formula	space group	system	functional	remark	result	lab value
anatase (TiO2)	-	(100) biaxial strain, ε∥ = -3%, ε⊥ = 0	Buckingham (force field)	-	energy relative to the unstrained cell 30.68 meV/atom; mean in-plane stress, positive in tension -15.73 GPa	-
2H-YCuO2	P6_3/mmc, No. 194	at a pressure of 9 GPa	HSE06	-	computed band gap 4.07 eV	YCuO2 (phase not stated) at ambient pressure: optical gap = 3.5 eV
CuIn	R-3m, No. 166	-	LDA	doubtful	mean Fermi velocity 10.54 10⁵ m/s	-
In3GaPAs3	R3m	-	PBEsol	-	lattice constant a 4.191 Å; lattice constant c 41.24 Å; density 5.320 g/cm³; mean distance to the nearest neighbour 2.545 Å; shortest distance from As to its first shell of neighbours 2.452 Å; longest distance from As to its first shell of neighbours 2.623 Å	-
Zn2BiCo3O8	R-3m, No. 166	-	PBE+U	-	largest spin moment on one atom 2.570 μB	-
zinc-blende GaSb	F-43m, No. 216	-	PBE	-	volume 30.4 Å³/atom	-
TiSnF8	-	2D sheet, -2% in-plane biaxial strain	PBE	-	computed band gap 4.02 eV	-
Fe4OF7	Pc, No. 7	-	PBE+U	-	volume 12.4 Å³/atom	-
osbornite (TiN)	-	+2% [001] uniaxial strain	PET-OMat-S (machine-learned potential)	-	lowest optical phonon at the zone centre (negative if imaginary) 435.5 cm⁻¹	-
wurtzite CdSe	-	-	PBE	-	elastic constant C33 73.50 GPa; elastic constant C44 12.67 GPa; Poisson's ratio (Hill average) 0.352; longitudinal speed of sound in a polycrystal 3.467 km/s; transverse speed of sound in a polycrystal 1.658 km/s; elastic Debye temperature 179.1 K	C33 = 83.55 GPa (hexagonal, single crystal, 298 K), C44 = 13.2 GPa, Poisson's ratio = 0.37, longitudinal speed of sound = 3.86 km/s (single crystal, 300 K, piezoelectrically active mode), transverse speed of sound = 1.59 km/s, Debye temperature = 181 K
Nb2O5	I4/mmm, No. 139	-	PBE0@PBE	-	computed band gap 3.57 eV	Nb2O5 (amorphous): band gap = 3.4 eV
rock-salt MgO	-	uniaxially strained by +3% along [111], zero transverse strain	PBEsol	-	mean electron mass 0.33 m_e	-
wurtzite AlN	P6_3mc, No. 186	-2% [0001] uniaxial strain	PBE+D2	-	volume 10.4 Å³/atom	unstrained AlN (P63mc): volume = 10.43 Å³/atom (diffraction)
NaMn7O7F	P3m1, No. 156	uniaxially strained by +1.6% along [0001], zero transverse strain	PBE	not the ground state	largest spin moment on one atom 4.017 μB; energy relative to the unstrained cell 1.093 meV/atom; uniaxial stress, positive in tension 1.752 GPa	-
ZnSe	F-43m	on the lattice of ZnS	PBEsol	-	static permittivity 8.7	unstrained ZnSe (cubic, F-43m): static permittivity = 9 (293 K)
Ag4FCl3	P4/mmm, No. 123	+0.5% (110) biaxial strain	GFN1-xTB (tight binding)	-	volume 20.3 Å³/atom	-
GaAlBi2	P3m1	-	PBE	doubtful	elastic constant C44 16.43 GPa; Poisson's ratio (Hill average) 0.276; longitudinal speed of sound in a polycrystal 3.137 km/s; transverse speed of sound in a polycrystal 1.745 km/s; elastic Debye temperature 179.6 K	-
Hf2Ti2VN5	Imm2	-	vdW-DF	-	density of states within about 0.2 eV of the Fermi level 0.487 states/eV per atom; spin polarisation near the Fermi level 14.52 %	-
Pd4GeSi3	R3	-	PBE	-	volume 15.0 Å³/atom	-
Ti2NiAl3	Pmm2, No. 25	-	MACE-MPA-0 (machine-learned potential)	-	shear modulus (Hill average) 66.33 GPa; Young's modulus (Hill average) 170.2 GPa; Poisson's ratio (Hill average) 0.283; longitudinal speed of sound in a polycrystal 7.089 km/s; transverse speed of sound in a polycrystal 3.901 km/s; elastic Debye temperature 525.5 K	-
PtPdTeSe3	Pc, No. 7	+1% (001) biaxial strain	rev-vdW-DF2	-	density of states within about 0.4 eV of the Fermi level 0.271 states/eV per atom; energy relative to the unstrained cell 1.451 meV/atom; mean in-plane stress, positive in tension 1.052 GPa	-
In2AlN3	Immm, No. 71	-	SevenNet-l3i5+D3(BJ) (machine-learned potential)	-	bulk modulus 210 GPa	-
ZrTa4C5	R-3m, No. 166	+1.6% [0001] uniaxial strain	r2SCAN	-	volume 11.6 Å³/atom	-
TlScS2	P6_3/mmc, No. 194	(0001) biaxial strain, ε∥ = +2%, ε⊥ = 0	PBEsol	-	lowest optical phonon at the zone centre (negative if imaginary) 32.56 cm⁻¹; mean electronic relative permittivity 8.992; long-wavelength refractive index (mean over directions) 2.999	-
KAgBr2	P-3m1, No. 164	+1.5% (0001) biaxial strain	HSE06@PBE	-	computed band gap 3.56 eV	-
Mn6NiAlC2	P4/mmm	-	PET-OMat-S (machine-learned potential)	-	shear modulus (Hill average) 79.86 GPa; Young's modulus (Hill average) 192.4 GPa; elastic constant C11 270.0 GPa; elastic constant C12 36.89 GPa; elastic constant C13 32.91 GPa; elastic constant C33 233.9 GPa	-
TaO2F	P4/mmm, No. 123	-3.6% [001] uniaxial strain	PBE	-	mean transverse strain 0.146 %	-
GaAl2N2P	P21	+2% uniaxial strain along [100]	PBEsol+D3	-	mean electron mass 0.40 m_e	-
Zn6S5Te	Cm, No. 8	-2% [100] uniaxial strain	PBE	-	computed smallest direct gap 0.875 eV	-
WGeSi	C2/m, No. 12	-2.4% (010) biaxial strain	PBEsol	-	density of states within about 0.4 eV of the Fermi level 0.170 states/eV per atom; energy relative to the unstrained cell 25.52 meV/atom; mean in-plane stress, positive in tension -12.41 GPa	-
InS	C2/m, No. 12	(001) biaxial strain, ε∥ = +1%, ε⊥ = 0	PBE+D3(BJ)	-	lowest optical phonon at the zone centre (negative if imaginary) 54.54 cm⁻¹	-
NbTi2O6	C222, No. 21	-	PBEsol	-	density 2.505 g/cm³; mean distance to the nearest neighbour 1.836 Å; lattice constant a 5.785 Å; lattice constant b 10.14 Å; lattice constant c 6.434 Å; mean distance from the Nb site to its 4 nearest neighbours 1.859 Å	-